First-principles data

CdZnO2 (space group R3m), (11-20) surface, 5.1 Å film by HSE => computed minimum direct energy gap 2.361 eV
millerite-type NiSe by GGA-PBE => DOS near E$_{F}$ (about ±0.2 eV) 0.518 states/eV per atom
Al$_{6}$TaTi (space group Cmmm), substitutional cadmium impurity at the aluminum site (site 3 of 3), 1-in-24 doping, with +1.5% equibiaxial strain parallel to (001), a {110} plane of the underlying tetragonal lattice by GGA-PBE => ΔE$_{sub}$ 1.39 eV
zinc-blende GaSb (space group F-43m), As substituting for Sb, 1 in 16 by PBE+D3(BJ) (remark: doubtful: it includes the strain energy of another functional's geometry) => ΔE$_{sub}$ -0.22 eV
LaSO (space group Cmce) by GGA-PBE => atomic volume 19.6 Å³ per atom [experimental value: volume = 19.43 Å³/atom (diffraction)]
face-centered cubic Pd (111), 20.5 Å thick film by r²SCAN => WF 5.25 eV [experimental value: work function = 5.16 eV (single crystal, (111) face)]
Co$_{7}$Fe$_{9}$ (space group Pm$\bar{3}$m), substitutional manganese impurity at the iron site (next to 8 Fe), 1/18 substitution by GGA-PBEsol => ΔE$_{sub}$ 0.47 eV
NiB (space group Cmcm), (001) surface, 8.9 Å film by r²SCAN => WF 5.25 eV
Sb$_{2}$FeGaO$_{6}$ (space group R3) by PBEsol+U => computed maximum bandgap in the neighbourhood of the Fermi energy 1.844 eV, computed energy gap between occupied and unoccupied states 1.844 eV
Hg$_{3}$SeTe$_{2}$ (100) (space group I$\bar{4}$m2), 6.8 Å thick film by GGA-PBEsol => CBM depth below vacuum 4.40 eV
WAs$_{2}$ (space group C2/m) by AM05 => DOS near E$_{F}$ (about ±0.4 eV) 0.421 states/eV per atom
CuPt-ordered GaP$_{0.5}$As$_{0.5}$ (11$\bar{2}$0), 5.9 Å thick film by HSE06@PBE => CBM depth below vacuum 4.63 eV